Simulation summary

* InAg7O4 (C2/m): r2SCAN+rVV10 calculated band gap 0.0 eV
* TaScSr2O6 (Amm2), +1.8% shear deformation between [001] and [100]: vdW-DF (remark: doubtful: the cell may not be fully relaxed) calculated band gap 1.5 eV
* CoPtNi2 (Cmmm): r2SCAN meta-GGA calculated band gap 0.0 eV
* Ga2Co6Mn3Si (I4/mmm): DFT (PBE) calculated band gap 0.0 eV
* TaN (I41md): r2SCAN meta-GGA calculated band gap 0.8 eV [expt.: TaN (ε, hexagonal, P-62m): band gap 0 eV (a metal, no gap)]
* CdZn3O4 (Cm): HSE06@PBE calculated band gap 1.9 eV [expt.: CdZn3O4 (alloy, P63mc): band gap 2.46 eV (film, near-band-edge luminescence)]
* wurtzite ZnS (P63mc): GLLB-SC calculated band gap 3.5 eV [expt.: band gap 3.91 eV (2H, 2 K, gap at Gamma)]
* Cu2SnS3 (Cm), +2% uniaxial strain along [100], other dimensions held: r2SCAN meta-GGA calculated band gap 0.0 eV
* ordered Sr0.5Ca0.5H2 (Pmn21): GLLB-SC calculated band gap 5.9 eV
* Sn4Au2NiCo (P2/m), +2% isotropic strain within the (100) plane: r2SCAN meta-GGA calculated band gap 0.0 eV
* Cr2WB3 (Cmcm): DFT (PBEsol) calculated band gap 0.0 eV
* ordered FeSe0.5Te0.5 (P3m1): rSCAN calculated band gap 0.0 eV